Simulation summary

Compound  Symmetry  System  Method  Remark  Result  experiment
rock-salt calcium telluride  -  -  PET-OMAD, Reuss's bound at 300 K, on a structure that the potential relaxed and DFT didn't  -  compression modulus 36 GPa  bulk modulus = 42 GPa (powder)
tetragonal Tl2TeBr6  P4/mnc, no. 128  -  vdW-DF-cx  -  formation energy -0.6 eV/atom  -
scheelite-type NaIO4  I41/a  -  RPBE  -  volume per atom 17 Å³ per atom  volume = 14.18 Å³/atom (diffraction)
cubic Mg-Cu compound MgCu2  Fd-3m, no. 227  -  r²SCAN0  -  a-axis length 7.011 angstrom  a = 7.03 Å (C15 (Cu2Mg type))
alpha-hafnium  -  -  vdW-DF3-opt2  -  elastic stiffness coefficient c33 203 GPa; elastic stiffness coefficient c44 50.3 GPa; elastic stiffness coefficient c66 56.5 GPa  C33 = 197 GPa (hcp, single crystal), C44 = 55.7 GPa (hcp, 298 K), C66 = 52 GPa (hcp, single crystal, 298 K, contains 4.1 mass% Zr)
CaCu5-type lanthanum pentanickel  P6/mmm, no. 191  -  optB88-vdW  -  a-axis length 4.995 angstrom; cell length c 3.973 angstrom  a = 5.016, c = 3.983 Å (CaCu5 type, powder, refined composition La0.98Ni5.03, neutron diffraction)
orthorhombic zirconium disilicide (ZrSi2)  Cmcm, no. 63  -  rev-vdW-DF2  -  formation energy -0.7 eV/atom  formation enthalpy = -151 kJ/mol (C49, 298 K)
orthorhombic calcium silicon nitride (CaSiN2)  Pbca, no. 61  -  HSEsol  -  calculated minimum vertical gap between the valence and conduction bands 4.78 eV  optical gap = 4.5 eV (at an unstated temperature, by diffuse reflectance)
cadmium silicon phosphide chalcopyrite  -  -  SCAN  without LO-TO splitting  maximum zone-center phonon frequency (no LO-TO splitting) 481 cm⁻¹  -
B1 sodium bromide  -  -  BLYP  of the electrons alone, at long wavelengths  index of refraction 1.66; birefringence magnitude 0.000  refractive index = 1.6412 (B1, at 589 nm)
CdCl2-type nickel chloride  -  -  LDA  -  a-axis length 3.371 angstrom; cell length c 16.302 angstrom  a = 3.48 Å
Pb4V2O4(Se2O5)(SeO3)4  Fdd2  -  rVV10  -  a-axis length 12.400 angstrom; b-axis lattice constant 24.989 angstrom; cell length c 13.058 angstrom  a = 12.215, b = 25.029, c = 13.015 Å (296 K, diffraction, on the paper's own axes)
orthorhombic chromium arsenide  -  -  AM05  -  formation energy -0.2 eV/atom  -
C15 V2Zr  -  -  vdW-DF3-opt2  -  formation energy 0.0 eV/atom  -
karelianite (vanadium sesquioxide)  -  -  PBE  -  spin moment of vanadium 1.14 μB  ordered moment = 1.2 μB (for V)
orthorhombic Mg10Si3O18H4  Pnn2, no. 34  -  r²SCAN  -  isotropic modulus of rigidity 99.5 GPa; aggregate Young's modulus 245 GPa; isotropic Poisson's ratio 0.231; elastic stiffness coefficient c11 282 GPa; elastic stiffness coefficient c12 69.2 GPa; elastic stiffness coefficient c13 95.3 GPa  Mg10Si3O18H4 (superhydrous B, Pnnm): shear modulus = 96.99 GPa (Hill average of single-crystal elastic constants), Poisson's ratio = 0.24 (Hill average of single-crystal elastic constants)
triclinic iron pyroborate (Fe2B2O5)  P-1, no. 2  -  B3LYP  -  volume per atom 10 Å³ per atom  -
zircon-type yttrium chromate(V)  -  -  vdW-DF-cx  -  spin moment of chromium 0.74 μB  -
tetragonal InBa3S4Cl  I4/mcm, no. 140  -  r²SCAN  -  formation energy -2.1 eV/atom  -
monoclinic CdNa2Ge2Se6  Cc, no. 9  -  HSE06  -  volume per atom 28 Å³ per atom  volume = 27.11 Å³/atom (296 K, diffraction)
cubic magnesium silicide (Mg2Si)  Fm-3m, no. 225  -  B3LYP  -  calculated minimum vertical gap between the valence and conduction bands 2.93 eV  smallest direct gap = 2.1 eV (fluorite, Γ15 to Γ1 transition, from optical spectra)
chalcopyrite copper indium diselenide  -  -  rev-vdW-DF2  -  formation energy -0.4 eV/atom  formation enthalpy = -200 kJ/mol
orthorhombic cesium lead bromide  -  -  r²SCAN  -  formation energy -1.5 eV/atom  -
Heusler InTiPd2  -  -  r²SCAN+D4  -  formation energy -0.6 eV/atom  -
rhombohedral bismuth ferrite  R3c, no. 161  -  vdW-DF2  -  compression modulus 82 GPa  bulk modulus = 100 GPa (powder, synchrotron XRD in a diamond anvil cell at room temperature)
monoclinic BGSe (BaGa4Se7)  Pc, no. 7  structure from r2SCAN with the rVV10 vdW correction  evGW0  -  calculated band gap 3.2 eV  band gap = 2.64 eV
rock-salt barium selenide  Fm-3m, no. 225  -  RPBE  -  static dielectric constant ε0 15  static permittivity = 10.7
mullite-type Ga4Bi2O9  -  -  rev-vdW-DF2  -  calculated band gap 2.8 eV  band gap = 2.75 eV (powder)
monoclinic potassium trimolybdate (K2Mo3O10)  C2/c, no. 15  -  r²SCAN  -  high-frequency dielectric constant 3.15  -
wurtzite indium nitride  P63mc, no. 186  single point on the r2SCAN geometry  AFQMC  -  cohesive energy 3.84 eV/atom  cohesive energy = 3.98 eV per atom (wurtzite)
trigonal Rb3Sb2Br9  P-3m1, no. 164  -  r²SCAN  -  cohesive energy 2.67 eV/atom  -
γ-InSe  R3m  -  vdW-DF2  -  formation energy -0.5 eV/atom  formation enthalpy = -118 kJ/mol (at 298 K)